Computed values

Experimentally, unstrained AgCNS (Pnnm) has a volume of 20.16 Å³/atom (diffraction). DFT-r2SCAN predicts that orthorhombic AgCNS (biaxially strained by +1% in the (001) plane) has an average volume per atom of 20.1 Å^3/atom. MACE-MPA-0 (machine-learned potential) predicts that orthorhombic Cd5Ir2Ba in Immm, #71 (remark: without LO-TO splitting) has a highest phonon wavenumber at q = 0 (without LO–TO splitting) of 192 1/cm. DFT-HSE06 gives cubic SnCe in Pm-3m, #221 (remark: doubtful: the cells may be in different spin or electronic states, so their differences needn't come from the stated change) an energy per atom referenced to the I41/amd structure of -297.5 meV atom⁻¹. DFT-HSE06 gives Cs2PbHgCl6 in Fm-3m an effective mass of electrons of 0.29 m_e. PET-MAD-S 1.6+D3(BJ) (machine-learned potential) predicts that rhombohedral CuRbF6 in R-3, #148 (remark: without LO-TO splitting) has a highest phonon wavenumber at q = 0 (without LO–TO splitting) of 672 1/cm. rev-vdW-DF2 predicts that ZrSn2S6 in P-31c has an average volume per atom of 23.2 Å^3/atom. Stillinger-Weber (force field) gives orthorhombic Zn3STe2 in C222, #21 (biaxially strained by -0.75% in the (001) plane) (remark: doubtful: it relaxed to a cell whose proportions differ from the given one's by over 8%) an average volume per atom of 23.8 Å^3/atom. DFT-HSE06 predicts that cubic CdCu7 in Fm-3m, #225 (with the lattice vectors of Cu7In) has a bulk modulus B_0 of 107 GPa. DFT-PBEsol predicts that monoclinic Cu2Rb2Cs2PAs in Pm, #6 has a harmonic mean of the directional hole effective masses of 1.110 m_e. DD-PBE0 predicts that orthorhombic Mg2PN3 in Cmce, #64 has a strong-absorption edge at α = 10 × 10⁴ cm⁻¹ of 6.754 eV, a reflectivity R(λ = 589 nm) of 11.52 %, a real refractive index (589 nm) of 2.027, an imaginary part of the refractive index at 589 nm of 0.000, a real refractive index (193 nm) of 2.549 and an imaginary part of the refractive index at 193 nm of 0.069. DFT-PBEsol predicts that ScCrW4 in Cm (at 3 GPa) has a density of electronic states g(E) within roughly 0.2 eV on either side of the Fermi level of 0.703 states/eV per atom. DFT-PBEsol predicts that monoclinic Cu16RuCo in C2/m, #12 has a net magnetic moment μ of 0.09 μB per atom.